At the DD-RSH-CAM with spin-orbit coupling level, rhombohedral gallium fluoride (on the r2SCAN structure) shows a calculated lowest direct bandgap of 12.12 eV. When GaF3 (R-3c) is measured, the band gap is 9.6 eV (rhombohedral). At the LDA level, rhombohedral antimony telluride (R-3m) shows a sound velocity, longitudinal of 3.45 km s⁻¹, a speed of sound (shear) of 2.02 km s⁻¹ and a Debye temperature θD of 204 K. Measurements on it find a longitudinal speed of sound of 2.95 km/s (polycrystal, 300 K, resonant ultrasound), a transverse speed of sound of 1.75 km/s (polycrystal, 300 K, resonant ultrasound) and a Debye temperature of 160 K.